{"formula": "Ta2TiSi6", "sg": "C222", "case": "(001) face, 19.7 Å thin film", "xc": "vdW-DF2", "DOS within ~0.2 eV of E_F [states/eV per atom]": 0.495}
{"formula": "BiSnSr2P2", "sg": "P4mm", "xc": "PBE+D3(BJ)", "V/N [Å3/atom]": 29.2}
{"formula": "tetragonal sodium niobium oxide", "sg": "P4/mbm", "observed": "NaNbO3 (Pbcm): optical gap = 3.5 eV (at an unstated temperature, by electron energy-loss spectroscopy, on a polycrystal)", "xc": "GW (G₀W₀@PBE)", "calculated VBM–CBM gap [eV]": 2.69}
{"formula": "Ga2TeSe", "sg": "P63mc", "observed": "GaTe0.5Se0.5 (alloy, monoclinic, C2/m): band gap = 1.8 eV (nanostructure, photoluminescence)", "xc": "r²SCAN+D3(BJ)", "calculated largest spacing between adjacent energy levels near the Fermi level [eV]": 0.774, "calculated occupied-unoccupied gap [eV]": 0.774}
{"formula": "BAlN2", "sg": "P-4m2", "case": "Ge_{Al}, at a (001) biaxial strain of -1% (ordered structure's axes), site fraction 1/8", "xc": "PBEsol", "ΔE_sub [eV]": 4.26}
{"formula": "lanthanum yttrium oxide", "sg": "P21/m", "xc": "rSCAN", "calculated VBM–CBM gap [eV]": 4.43}
{"formula": "dhcp aluminum", "xc": "PBE", "a-axis lattice constant [Å]": 2.852, "lattice parameter c [Å]": 9.412}
{"formula": "NbMo3Se8", "sg": "Pmm2", "xc": "GFN1-xTB (tight binding)", "remark": "doubtful: it relaxed to a cell whose proportions differ from the given one's by over 8%", "DOS within ~0.4 eV of E_F [states/eV per atom]": 0.321}